Computed values

With r2SCAN+rVV10, we obtain for CsAmSe2 [P6_3/mmc, #194] an atomic volume of 33.5 Å³/atom.

With r²SCAN, we obtain for TiNb6Mo5 [Cmmm] an atomic volume of 16.8 Å³/atom.

With r²SCAN, we obtain for Pd8GaAs2 [Immm] an atomic volume of 15.3 Å³/atom.

Calculations on BaCuIn2 [Cmcm] with r²SCAN yield an atomic volume of 27.2 Å³/atom.

With r²SCAN, we obtain for BaCu2SnGe [P4/nmm, #129] an atomic volume of 21.6 Å³/atom.

With r²SCAN, we obtain for LaPd9In2 [P4/mmm] an atomic volume of 16.9 Å³/atom.

With r²SCAN, we obtain for Hf4InC2Te [P-6m2, #187] an atomic volume of 17.6 Å³/atom.

With r²SCAN, we obtain for Y11In6Si4 [I4/mmm] an atomic volume of 25.5 Å³/atom.

Calculations on Au4Al2Sn [R-3m, #166] with r²SCAN yield an atomic volume of 19.2 Å³/atom.

Calculations on Cs4SrPu3O12 [Im-3m] with r²SCAN yield an atomic volume of 17.3 Å³/atom.

Calculations on CaLa2Zn2 [Cmcm] with r²SCAN yield an atomic volume of 28.1 Å³/atom.

With r2SCAN+rVV10, we obtain for Sr4Sn2Bi5 [P2/m, #10] an atomic volume of 34.3 Å³/atom.

Calculations on KAgMgF4 [I4mm, #107] with r²SCAN yield an atomic volume of 13.8 Å³/atom.

With r²SCAN, we obtain for Sr2Pt4ZnGe3 [P-4m2, #115] an atomic volume of 19.6 Å³/atom.

Calculations on C22H18O6 [C2] with r2SCAN+rVV10 yield an atomic volume of 9.0 Å³/atom. Experiment gives it a volume of 9.53 Å³/atom (110 K, diffraction).

Calculations on Hf2Ti4TaNb2 [P-1, #2] with r²SCAN yield an atomic volume of 18.8 Å³/atom.

With r2SCAN+rVV10, we obtain for MgGa2Te4 [P-42m] an atomic volume of 31.8 Å³/atom.

With r²SCAN, we obtain for Mg3In4Ga [C2/m, #12] an atomic volume of 23.5 Å³/atom.

Calculations on C12H14ClN4O7Re [P-1, #2] with r2SCAN+rVV10 yield an atomic volume of 10.5 Å³/atom.

Calculations on NbPdAu2 [P4/mmm] with r²SCAN yield an atomic volume of 16.7 Å³/atom.

With r2SCAN+U, we obtain for Mg2CrTaO6 [P2_1/m, #11] an atomic volume of 10.2 Å³/atom.

With r2SCAN+U, we obtain for MnTi3(PO4)6 [R3] an atomic volume of 13.1 Å³/atom.

With r2SCAN+U+rVV10, we obtain for CsCr(NH3)6(ClO4)2Cl2 [R-3] an atomic volume of 10.8 Å³/atom.

Calculations on V3O4F2 [P-1, #2] with r2SCAN+U yield an atomic volume of 10.6 Å³/atom.

Calculations on BaNiAl6 [P4/mmm, #123] with r²SCAN yield an atomic volume of 19.8 Å³/atom.

Calculations on ScTiSnC [P6_3mc, #186] with r²SCAN yield an atomic volume of 16.4 Å³/atom.

With r²SCAN, we obtain for YbNiSn [Pnma, #62] an atomic volume of 20.0 Å³/atom. Experiment gives it a volume of 19.56 Å³/atom (diffraction).

Calculations on MnGeF6 [R-3] with r2SCAN+U yield an atomic volume of 12.7 Å³/atom.

Calculations on LaRhCuGa2 [P4/nmm] with r²SCAN yield an atomic volume of 18.5 Å³/atom.

With r²SCAN, we obtain for Ti2IrPd5 [Pbam, #55] an atomic volume of 14.7 Å³/atom.

Calculations on C22H30MnN12O8 [P-1, #2] with r2SCAN+rVV10 yield an atomic volume of 9.0 Å³/atom.

Calculations on LaSnTe [I4/mmm, #139] with r2SCAN+rVV10 yield an atomic volume of 31.4 Å³/atom.